lanthanum dihydride in Fm-3m, #225, at the lattice parameters of LuH2 by rev-vdW-DF2 (remark: without LO-TO splitting) -> highest zone-center phonon 1399 cm⁻¹
LuScAl2O6 in P3m1, #156 by SevenNet-l3i5 (machine-learned potential) (remark: without LO-TO splitting) -> highest zone-center phonon 851 cm⁻¹
MgOsO3 in R-3 by PET-OMat-S (machine-learned potential) (remark: without LO-TO splitting) -> highest zone-center phonon 714 cm⁻¹
magnesium hafnate in I4/mcm, #140 by SevenNet-0 (machine-learned potential) (remark: without LO-TO splitting) -> highest zone-center phonon 902 cm⁻¹
In2ScYO6 in P-3m1, #164 by MACE-MPA-0 (machine-learned potential) (remark: without LO-TO splitting) -> highest zone-center phonon 599 cm⁻¹
BaHfS3 in P3m1 by PET-MAD-S 1.6 (machine-learned potential) (remark: without LO-TO splitting) -> highest zone-center phonon 366 cm⁻¹
MgCdZn3Te5 in R3m by MACE-MPA-0+D3(BJ) (machine-learned potential) (remark: without LO-TO splitting) -> highest zone-center phonon 270 cm⁻¹
zinc germanium nitride in R3m, #160, (0001)-plane biaxial strain: +0.8% by PBEsol (remark: without LO-TO splitting) -> highest zone-center phonon 761 cm⁻¹; vs expt.: unstrained ZnGeN2 (Pna21): highest zone-centre phonon = 785.9 cm⁻¹ (single crystal, polarized micro-Raman)
Na2AgCuO4 in Amm2 by SevenNet-0 (machine-learned potential) (remark: without LO-TO splitting) -> highest zone-center phonon 558 cm⁻¹
nickel disilicide in Fm-3m, #225, -3% [110] uniaxial strain, lateral dimensions fixed by GFN1-xTB (tight binding) (remark: without LO-TO splitting) -> highest zone-center phonon 234 cm⁻¹
tetradymite-type Sb2SeTe2, applied [11-20]–[0001] shear of +2.25% by PBE+D3(BJ) (remark: without LO-TO splitting) -> highest zone-center phonon 180 cm⁻¹; vs expt.: unstrained Sb2SeTe2 (rhombohedral tetradymite-type, R-3m): highest zone-centre phonon = 168 cm⁻¹ (300 K, polarised micro-Raman)
arsenic(III) telluride, two-dimensional crystal by PBEsol (remark: without LO-TO splitting) -> highest zone-center phonon 210 cm⁻¹
HgCdSe2 in P3m1, at 1 GPa by Stillinger-Weber (force field) (remark: without LO-TO splitting) -> highest zone-center phonon 253 cm⁻¹
L12 Ni3Ge by PET-OMat-S (machine-learned potential) (remark: without LO-TO splitting) -> highest zone-center phonon 287 cm⁻¹
Mn3CoFe3 in Cm, #8 by PET-OMat-S (machine-learned potential) (remark: without LO-TO splitting) -> highest zone-center phonon 255 cm⁻¹
YbO in Fm-3m by PET-OMat-S (machine-learned potential) (remark: without LO-TO splitting) -> highest zone-center phonon 371 cm⁻¹
Pb6C5Ge in Pmm2, #25 by PET-OMAD-S (machine-learned potential) (remark: without LO-TO splitting) -> highest zone-center phonon 551 cm⁻¹
SnTiCa2O6 in P4mm, #99 by PBEsol (remark: without LO-TO splitting) -> highest zone-center phonon 798 cm⁻¹
NbZrBa2O6 in Fm-3m, #225 by PBE (remark: without LO-TO splitting) -> highest zone-center phonon 720 cm⁻¹
C15 Laves phase BaPd2 in Fd-3m by r2SCAN (remark: without LO-TO splitting) -> highest zone-center phonon 185 cm⁻¹
AlBNP in P3m1, #156, (0001)-plane biaxial strain: -3% by PBEsol (remark: without LO-TO splitting) -> highest zone-center phonon 886 cm⁻¹
B2 MgSc in Pm-3m, +2% uniaxial strain along [110], other dimensions held by PBEsol (remark: without LO-TO splitting) -> highest zone-center phonon 267 cm⁻¹
ordered Zr0.25Ti0.75Si in Pmm2, #25 by PET-OMAD-S (machine-learned potential) (remark: without LO-TO splitting) -> highest zone-center phonon 392 cm⁻¹
epsilon-iron monosilicide, ε_[111] = -0.8%, uniaxial by PBEsol (remark: without LO-TO splitting) -> highest zone-center phonon 489 cm⁻¹; vs expt.: unstrained FeSi (cubic B20, P213): highest zone-centre phonon = 436 cm⁻¹ (Raman scattering)